Computed values

[SCAN+rVV10] InBi in P42/mnm, on the lattice of InSb: calculated band gap = 0.00 eV
[HSE06+D3(BJ)] trigonal Se: calculated direct gap E_g,dir = 1.811 eV [observed: smallest direct gap = 1.95 eV (at an unstated temperature)]
[GGA-PBEsol] CrSnO₄ in Cmmm: V/N = 10.8 Å^3/atom
[EAM (force field)] TiFe4Au in F-43m: V/N = 13.3 Å^3/atom
[PET-OMat-S (machine-learned potential)] MgZnSn in F4̄3m (remark: without LO-TO splitting): ω_max(Γ) = 177 cm^-1
[MS1] ScZr₄NbSi₄ in P4/m: DOS within ~0.2 eV of E_F = 0.725 states/eV per atom
[r²SCAN] TiMo₄AlC₂ in P6̄m2: heat of formation = -0.16 eV/atom
[optB86b-vdW] KRbZrClI₃Br₂ in P1: effective mass of electrons = 1.35 m₀
[r²SCAN] Hf₂Sn₃S₁₀ in P3̄m1: effective mass of electrons = 0.54 m₀
[GGA-PBEsol] CdZnS2 in Pmn21: softest optical mode frequency at q = 0 (negative if unstable) = 48.22 cm^-1, orientationally averaged electronic relative permittivity ε_r,∞ = 6.288, orientationally averaged refractive index in the long-wavelength limit = 2.508
[DFT-LDA] LaScIn2O6 in R-3: calculated band gap = 2.71 eV
[PET-MAD-S 1.6 (machine-learned potential)] CaMgZnAl in F-43m: polycrystalline shear modulus in the Voigt-Reuss-Hill approximation = 20.46 GPa, modulus of elasticity (Hill average) = 52.85 GPa, single-crystal elastic constant C11 = 59.17 GPa, single-crystal elastic constant C12 = 33.72 GPa, single-crystal elastic constant C44 = 28.14 GPa, ν (Hill average) = 0.291
[r²SCAN] Li5AgCu4 in Cmmm, -1.5% uniaxial strain along [100] (remark: without LO-TO splitting): ω_max(Γ) = 451 cm^-1
[r²SCAN] BeCdZn₂S₄ in R3m, biaxially strained by +1.5% in the (0001) plane: total (electronic + ionic) dielectric constant = 9.2
[r²SCAN] SnTe₃ in P4/mmm: heat of formation = -0.06 eV/atom
[HSE03] TaTiVCu in Ama2: V/N = 14.9 Å^3/atom
[rev-vdW-DF2] PbCd₂SeS₂ in Cm (remark: doubtful: the cell and its end members may not have kept one structure): mixing energy relative to PbCd₂S₃ and PbCd₂Se₃ in the Imm2 structure = -1.800 meV/atom
[HSE] ScIn2AlN4 in Cmmm, -3% uniaxial strain along [001]: calculated direct gap E_g,dir = 2.374 eV
[r²SCAN] BaMgZnGa₂ in I4̄m2: unit cell dimension a = 4.579 Å, lattice parameter c = 11.31 Å, theoretical density = 5.131 g/cm³, avg. NN distance r_NN = 2.847 Å, minimum first-shell distance around Ga = 2.624 Å, longest Ga–neighbour distance in the first coordination sphere = 2.746 Å
[GGA-PBEsol] In₃Al₂AsSb₄ in R3m: single-crystal elastic constant C44 = 21.25 GPa, ν (Hill average) = 0.291, Vickers hardness (empirical model) = 3.585 GPa, aggregate compressional wave velocity V_P = 3.959 km s⁻¹, transverse wave speed c_T in a polycrystalline solid = 2.151 km s⁻¹, θ_D^el = 227.2 K
[AM05] AuGeAs₂ in C2/m, pressurized to 10 GPa: V/N = 17.7 Å^3/atom
[WC] TaNbMoRh in F4̄3m: DOS within ~0.2 eV of E_F = 0.981 states/eV per atom, average Fermi velocity = 3.486 10⁵ m/s
[SCAN0] K₄ZnBiSb in R3m: calculated band gap = 1.92 eV
[v2-sregTM] Sc₂CoIn in P4/mmm, (100)-plane biaxial strain: -1.5%, cell clamped out of plane: calculated band gap = 0.00 eV
[WC] Ta₇In in Fm3̄m (remark: doubtful: the average over energy may be far from the value at the Fermi level itself, and can even change the other way): DOS within ~0.2 eV of E_F = 1.184 states/eV per atom
[HSE] V₄AuGa in Cmmm: calculated band gap = 0.00 eV
[GGA-PBEsol] BaSr₂Zn₃O₆ in C2, pressurized to 3 GPa: total (electronic + ionic) dielectric constant = 12.6
[HISS] chalcopyrite CuGaSe₂ in I4̄2d, biaxially strained by -0.5% in the (100) plane: calculated direct gap E_g,dir = 1.982 eV, E_strained − E_unstrained = 0.318 meV/atom, average of the two in-plane principal stresses (tension taken as positive) = -0.469 GPa [observed: unstrained CuGaSe2 (chalcopyrite, I-42d): band gap = 1.7 eV]
[HSE12s] Fe₂Co in C2/m: V/N = 12.4 Å^3/atom
[HSE06+BSE] LuAlCl₆ in C2 (remark: doubtful): E_b^exc of the direct-exciton ground state = 1.401 eV, first bright exciton energy E_X = 4.987 eV, BSE refractive index at 589 nm = 1.865
[CAM-B3LYP] Cd₄BeS₅ in I4̄m2: V/N = 23.1 Å^3/atom
[PET-OMAD-S (machine-learned potential)] Ru₃Pd₃Ge₂Si in P6̄: softest optical mode frequency at q = 0 (negative if unstable) = 63.69 cm^-1